Simulation summary

When ordered In0.25Ga0.75TlSe2 (space group No. 156) is calculated with MACE-MPA-0+D3(BJ) (machine-learned potential), the formation energy from the elements is -0.33 eV atom⁻¹.
When ordered Sr0.5Ca0.5La2O4 (space group No. 38) is calculated with r²SCAN, the formation energy from the elements is -3.46 eV atom⁻¹.
When SnPb3SeTe3 (space group No. 160) is calculated with MACE-MPA-0 (machine-learned potential), the formation energy from the elements is -0.43 eV atom⁻¹.
We ran GGA-PBEsol on ordered HfRuSi0.5Ge1.5 (space group No. 38) and found that its formation energy from the elements is -0.49 eV atom⁻¹.
We ran MS-B86bl on V2Rh3Pt (space group Cmmm) (remark: doubtful: it includes the strain energy of another functional's geometry) and found that its formation energy from the elements is -0.49 eV atom⁻¹.
We ran r²SCAN on KSiO2H (space group Cmcm) (remark: doubtful) and found that its formation energy from the elements is -1.57 eV atom⁻¹.
We ran r²SCAN on ZnMgSrSb2 (space group No. 36) and found that its formation energy from the elements is -0.71 eV atom⁻¹.
We ran rVV10 on GaAlB2P4 (space group P3m1) (remark: doubtful: it includes the strain energy of another functional's geometry) and found that its formation energy from the elements is -0.19 eV atom⁻¹.
When ordered Hf0.75Ti0.25P (space group No. 187) (P-6m2 order with 0% unlike pairs) is calculated with r²SCAN, the formation energy from the elements is -1.40 eV atom⁻¹.
When TiAg (space group Fd-3m) is calculated with RPA@PBEsol (remark: doubtful: it includes the strain energy of another functional's geometry), the formation energy from the elements is 0.25 eV atom⁻¹. In experiments on TiAg (P4/nmm), the formation enthalpy is -3.199 kJ/mol, or -0.01658 eV/atom (powder, direct synthesis calorimetry).
We ran SevenNet-0 (machine-learned potential) on CaCuAuSn2 (space group P2/c) and found that its formation energy from the elements is -0.42 eV atom⁻¹.
We ran PET-OMat-S (machine-learned potential) on CdAg2GeSeTe3 (space group No. 40) and found that its formation energy from the elements is -0.21 eV atom⁻¹.
We ran SevenNet-0 (machine-learned potential) on a two-dimensional structure of ordered InSbS0.5Te2.5 and found that its formation energy from the elements is -0.26 eV atom⁻¹.
When PbO2 (space group Fm-3m) is calculated with HSE (remark: doubtful: it includes the strain energy of another functional's geometry), the formation energy from the elements is -0.63 eV atom⁻¹. Experiment gives PbO2 (P42/mnm) a formation enthalpy of -66.3 kcal/mol (298 K).
When TiPbAs2O8 (space group No. 147) is calculated with GGA-PBEsol, the formation energy from the elements is -1.67 eV atom⁻¹.
When V2HfN (space group No. 129) is calculated with r2SCAN+SOC, the formation energy from the elements is -0.97 eV atom⁻¹.
When Mg4PdAg2 (space group R-3m) is calculated with DFT-LDA (remark: doubtful: it includes the strain energy of another functional's geometry), the formation energy from the elements is -0.33 eV atom⁻¹.
When ReWNb2Te8 (space group No. 25) is calculated with N12 (remark: doubtful: it includes the strain energy of another functional's geometry), the formation energy from the elements is -0.27 eV atom⁻¹.
When HfIr8 (space group I4/mmm) is calculated with r²SCAN, the formation energy from the elements is -0.29 eV atom⁻¹.
We ran BEEF-vdW on Sc4SiPS2 (space group No. 67) (remark: doubtful: it includes the strain energy of another functional's geometry) and found that its formation energy from the elements is -1.53 eV atom⁻¹.
When CaP2S4 (space group I4/m) is calculated with PET-MAD-S 1.6 (machine-learned potential), the formation energy from the elements is -0.41 eV atom⁻¹.
When PbGe3C2 (space group No. 156) is calculated with HSE (remark: doubtful: it includes the strain energy of another functional's geometry), the formation energy from the elements is 0.86 eV atom⁻¹.
We ran r2SCAN+SOC on Al2Ru (space group No. 63) and found that its formation energy from the elements is -0.69 eV atom⁻¹.
We ran revTPSS on Ta3MoN2 (space group P-3m1) (P-3m1 order with 25% unlike pairs) (remark: doubtful: it includes the strain energy of another functional's geometry) and found that its formation energy from the elements is -0.65 eV atom⁻¹.
When ScTi5N6 (space group C2/m) is calculated with r²SCAN, the formation energy from the elements is -2.01 eV atom⁻¹.
When Al5InAs4P2 (space group No. 156) is calculated with SCAN (remark: doubtful: it includes the strain energy of another functional's geometry), the formation energy from the elements is -0.57 eV atom⁻¹.
When PtPdSi2S6 (space group No. 8) is calculated with r2SCAN+rVV10, the formation energy from the elements is -0.69 eV atom⁻¹.
When Cu3KRb2P2 (space group No. 166) is calculated with r2SCAN+D3(BJ) (remark: doubtful: it includes the strain energy of another functional's geometry), the formation energy from the elements is -0.35 eV atom⁻¹.
When MnCa3N3 (space group No. 63) is calculated with SevenNet-l3i5 (machine-learned potential) (remark: not the ground state), the formation energy from the elements is -0.89 eV atom⁻¹.
When Ti3Al4C6 (space group No. 166) is calculated with SevenNet-l3i5 (machine-learned potential), the formation energy from the elements is -0.44 eV atom⁻¹.
When ordered W1.5Mo0.5TaAl (space group No. 6) is calculated with PET-OMat-S (machine-learned potential), the formation energy from the elements is -0.11 eV atom⁻¹.
When Ca4As2HBr (space group R3m) (R3m order with 30% unlike pairs) is calculated with PET-OMat-S (machine-learned potential) (remark: doubtful: the cell's symmetry or starting geometry may have kept it from a lower structure), the formation energy from the elements is -1.10 eV atom⁻¹.